Within r²SCAN+D3(BJ)+SOC, the (010) surface of TiRuSi (Pnma) (3.9 Å film) is found to have an electron work function of 4.3 eV.
tetragonal MgRh2Zn2 (100) (P4/mbm) (10.3-Å-thick slab) was studied in DFT-r2SCAN, where its electronic density of states near the Fermi level (within about 0.2 eV) equals 0.410 states/eV per atom.
A film with its surfaces parallel to the (010) planes of Cu2SnS3 (roughly 11 angstroms thick, using the ordered phase's crystallographic axes, outermost sulfur atoms replaced by oxygen) was studied in DFT-r2SCAN, where its electron work function equals 4.5 eV.
An Ir_Pt center in tetragonal BaPt2Zn4 (P4_2/mnm) (1 out of 8) was studied in DFT-HSE06, where its electronic density of states near the Fermi level (within about 0.4 eV) equals 0.250 states/eV per atom.
A Mn_Ir center in tetragonal Ca2IrInN (P4/mmm) (1 out of 6) was studied in r²SCAN+rVV10, where its energy of substitution equals -0.1 eV.
Within r²SCAN+rVV10, a Pb_In center in cubic Cs2KInCl6 (Fm-3m) (1 out of 4) is found to have a theoretical widest DOS gap near the Fermi level EF of 2.420 eV and a theoretical energy gap between occupied and unoccupied states of 0.107 eV.
Within DFT-PBEsol, tetragonal Ti3Fe4Ga (110) (P4/mmm) (8.2-Å-thick slab) is found to have an electronic density of states near the Fermi level (within about 0.2 eV) of 0.959 states/eV per atom, a spin polarization around the Fermi energy of -49.34 % and a maximum site-projected spin moment of 1.595 μB.
The (110) surface of Ti4Pt5Zn (P4/mmm) (7.9 Å film) was studied in DFT-r2SCAN, where its surface formation energy equals 2.1 J/m2.
Within DFT-r2SCAN, Ta substituting for Ti (site 2 of 2) in Ti2Ir3Rh3 (P-6m2) (1 in 6) is found to have a lattice constant a of 5.480 Å, a c-axis length of 4.382 Å, a mean dopant–neighbour distance over the 12 closest atoms of 2.732 Å and a relative change in mean atomic volume of 0.601 %.
Within DFT-HSE06, hexagonal Y3CoAl3Sn2 (10-10) (P-62m) (12.4-Å-thick slab) is found to have an electronic density of states near the Fermi level (within about 0.2 eV) of 0.416 states/eV per atom.
In experiments on CoSbS (Pmn21), the volume is 17.15 Å³/atom (diffraction). monoclinic CoSbS (P2_1/c) was studied in MACE-MPA-0 (machine-learned potential), where its mean atomic volume equals 17 Å3/atom.
rock-salt PbPo (001) (9.9-Å-thick slab) was studied in DFT-r2SCAN, where its CBM depth below vacuum equals 3.9 eV.